## K<sub>3</sub>CoF<sub>6</sub> (potassium cobalt fluoride) (space group Fm-3m, No. 225)
DFT (PBEsol) results
volume: 16.6 Å³/atom

## Sr<sub>2</sub>NbAgO<sub>6</sub> (strontium niobium silver oxide) (space group Fm-3m, No. 225), constrained to the Sr<sub>2</sub>NbCuO<sub>6</sub> lattice
DFT (PBE) results
density of states within about 0.2 eV of the Fermi level: 0.254 states/eV per atom

## Fe<sub>6</sub>PtNi<sub>5</sub> intermetallic (space group P4/mmm, No. 123), uniaxially strained by -1.6% along [110]
DFT (PBE) results
mean transverse strain: 0.632 %

## RbKLa2S4 (space group C2/m)
DFT (PBE) results
mean distance from the La site to its 6 nearest neighbours: 2.920 Å

## KNiO<sub>9</sub>P<sub>3</sub> (space group R3, No. 146)
PBE+U results
lattice constant a: 10.23 Å
lattice constant c: 7.083 Å
experiment: a = 10.076, c = 6.962 Å (diffraction)

## InGa<sub>3</sub>AlN<sub>5</sub> (indium gallium aluminum nitride) (space group Cm, No. 8)
SevenNet-l3i5+D3(BJ) (machine-learned potential) results
remark: without LO-TO splitting
top optical phonon: 710 cm-1

## AsKO<sub>3</sub> (space group Fd-3m, No. 227), external pressure of 16 GPa
DFT (PBE) results
calculated smallest direct gap: 1.281 eV

## In<sub>6</sub>NSb<sub>5</sub> (space group P31m, No. 157), (0001)-plane biaxial strain: -2.4%
rev-vdW-DF2 results
density of states within about 0.4 eV of the Fermi level: 0.121 states/eV per atom

## CHf<sub>2</sub>N<sub>3</sub>Ti<sub>2</sub> (space group Pmm2, No. 25)
MACE-MPA-0 (machine-learned potential) results
shear modulus (Hill average): 168.0 GPa
Young's modulus (Hill average): 418.3 GPa
Poisson's ratio (Hill average): 0.245
longitudinal speed of sound in a polycrystal: 7.154 km/s
transverse speed of sound in a polycrystal: 4.156 km/s
elastic Debye temperature: 620.8 K

## PbSi5N8 (space group R-3m), on the lattice of GeSi5N8
DFT (PBEsol) results
calculated smallest direct gap: 1.268 eV

## Br<sub>8</sub>SbV (space group P2, No. 3)
GW (G₀W₀@PBE) results
remark: doubtful: the step to a band edge, which was taken from another method's bands, may not hold here
calculated smallest direct gap: 1.182 eV

## fluorite-type Al<sub>2</sub>Pt (space group Fm-3m, No. 225)
DFT (PBE) results
volume: 17.5 Å³/atom
experiment: volume 17.20 Å³/atom (diffraction)

## GeO<sub>4</sub>Si (space group C2, No. 5), (001)-plane biaxial strain: +4.5%
HSE06@PBE results
calculated smallest direct gap: 6.017 eV

## Ni<sub>5</sub>Ge<sub>3</sub> (nickel germanide) (space group C2/c, No. 15), external pressure of 10 GPa
PET-OMAD-S (machine-learned potential) results
volume: 11.4 Å³/atom

## B2 AlNi, uniaxially strained by +1% along [111]
EAM (force field) results
energy relative to the unstrained cell: 0.990 meV/atom
uniaxial stress, positive in tension: 2.756 GPa

## CsCl-type CdNd, (110)-plane biaxial strain: +1%
DFT (PBEsol) results
volume: 27.9 Å³/atom

## HfSnO4 (space group P2/c)
DFT (PBEsol) results
hole mass (harmonic mean over directions): 1.931 m_e

## Hf<sub>5</sub>N<sub>8</sub>Si (space group R-3m, No. 166)
vdW-DF-cx results
mean electron mass: 0.34 m_e

## K<sub>3</sub>GaSe<sub>3</sub> (potassium gallium selenide) (space group P2<sub>1</sub>/c, No. 14), -4.5% biaxial strain parallel to (010), zero out-of-plane strain
DFT (PBE) results
remark: doubtful
hole mass (harmonic mean over directions): 2.595 m_e

## TaNbO<sub>4</sub> (tantalum niobium oxide) (space group P2<sub>1</sub>/c, No. 14), (010)-plane biaxial strain: -1%
DFT (r2SCAN) results
volume: 11.7 Å³/atom

## β-O<sub>7</sub>Si<sub>2</sub>Y<sub>2</sub> (space group C2/m, No. 12)
DFT (r2SCAN) results
remark: doubtful: the differences between the cells may be largely numerical noise or rounding
mean electron mass: 0.52 m_e

## BaSrZr<sub>2</sub>O<sub>6</sub> (barium strontium zirconium oxide) (space group P4/mmm, No. 123), external pressure of 3 GPa
DFT (LDA) results
volume: 13.9 Å³/atom

## AsO<sub>4</sub>P (space group Pnma, No. 62), (001)-plane biaxial strain: -0.8%
PBE+D3(BJ) results
calculated smallest direct gap: 4.867 eV

## CMo<sub>4</sub>N<sub>4</sub>Ta (space group P-6m2, No. 187)
DFT (PBE) results
density: 10.15 g/cm³
mean distance to the nearest neighbour: 2.189 Å
lattice constant a: 2.899 Å
lattice constant c: 14.22 Å
mean distance from the Mo site to its 6 nearest neighbours: 2.194 Å